Simulation summary

1. BiHf2KO6 (#12): PBE cell volume per atom 18.6 Å3/atom
2. GeNi2Si (#31), [010] axis strained uniaxially by +1%: PBEsol cell volume per atom 12.5 Å3/atom
3. SnSb2Te4 (R-3m), -3.6% uniaxial strain along [11-20], other dimensions held: rev-vdW-DF2 average nearest-neighbor distance 3.044 angstrom, minimum first-shell distance around Te 2.992 angstrom, d_max from Te to its first coordination shell 3.187 angstrom
4. NaO3Ti2 (#164), [11-20] axis strained uniaxially by -3.6%: PBE DOS within ~0.2 eV of E_F 0.337 states/eV per atom, energy relative to the unstrained structure 10.14 meV/atom, uniaxial stress σ (positive in tension) -8.389 GPa
5. MoReSe4, sheet: r2SCAN workfunction 4.46 eV
6. C7Ge (#215): PBE total (electronic + ionic) dielectric constant 7.2
7. AlO3Ti (#161), uniaxially strained by +3% along [1-100], zero transverse strain: PBEsol (remark: doubtful) energy relative to the unstrained structure 9.356 meV/atom
8. SSeTe2Zn4 (#38): PBEsol electron band mass 0.11 m_e
9. MnGeSSe (Pmn21): rev-vdW-DF2 total magnetic moment per atom 1.22 μ_B/atom
10. BiSbSe3 (Cm): HSE06 (remark: doubtful: the step to a band edge, which was taken from another method's bands, may not hold here) computed electronic band gap 0.64 eV
11. ScPb2NbO6 (Pmm2), -1.6% uniaxial strain along [010]: MACE-MPA-0 (machine-learned potential) energy relative to the unstrained structure 1.663 meV/atom, uniaxial stress σ (positive in tension) -2.228 GPa
12. cubic O3RuSr (#221): PBE (remark: not the ground state) DOS within ~0.2 eV of E_F 0.397 states/eV per atom, spin polarization P close to the Fermi level -10.90 %, largest on-site spin moment 1.130 μ_B; vs experiment: O3RuSr (perovskite, Pnma): ordered moment 1.4 μB (for Ru, neutron diffraction)
13. Ba2Cu2PSb (#187), (0001)-plane biaxial strain: +2%: PBEsol out-of-plane strain normal to (0001) -1.984 %
14. FeMgO3 (#148), [0001] axis strained uniaxially by -2%: PBEsol lattice constant a 4.925 angstrom, c 13.30 angstrom, ρ_calc 4.570 g/cm3, average nearest-neighbor distance 1.894 angstrom, minimum first-shell distance around Fe 1.867 angstrom, d_max from Fe to its first coordination shell 1.876 angstrom
15. Mg6CoNi2 (P2): PBE DOS within ~0.4 eV of E_F 0.638 states/eV per atom, spin polarization P close to the Fermi level -27.06 %, largest on-site spin moment 0.988 μ_B
16. klockmannite CuSe (P63/mmc): LDA cell volume per atom 18.7 Å3/atom; vs experiment: volume 19.31 Å³/atom (diffraction)
17. rocksalt AgBr (#225), (111)-plane biaxial strain: +0.5%: HSE06 computed electronic band gap 2.01 eV; vs experiment: unstrained AgBr (rock-salt, Fm-3m): band gap 2.7 eV
18. La2Ag4ZnGa (R-3m): PET-MAD-S 1.6 (machine-learned potential) (remark: without LO-TO splitting) ω_max(Γ) 146 1/cm
19. NbOI2 (C2), -1% uniaxial strain along [001]: PBE0@PBE computed direct band gap 2.447 eV
20. FeSi (Fm-3m): AM05 (remark: not the ground state; doubtful: it includes the strain energy of another functional's geometry) total-energy difference E − E_P213 893.5 meV/atom
21. NbWS2Te2 (P-6m2), +1.5% shear strain between [11-20] and [0001]: rev-vdW-DF2 DOS within ~0.2 eV of E_F 0.742 states/eV per atom, energy relative to the unstrained structure 0.280 meV/atom, shearing stress (τ) 0.263 GPa
22. delta-NTa (#225): PBE bulk modulus K 334 GPa; vs experiment: NTa (phase not stated): bulk modulus 288 GPa
23. Mg2O3Zn (#164), [1-100] axis strained uniaxially by +1.6%: MACE-MPA-0 (machine-learned potential) cell volume per atom 9.9 Å3/atom
24. KNbO3 (#221): PBEsol cell volume per atom 12.9 Å3/atom; vs experiment: KNbO3 (P4mm): volume 12.98 Å³/atom (diffraction)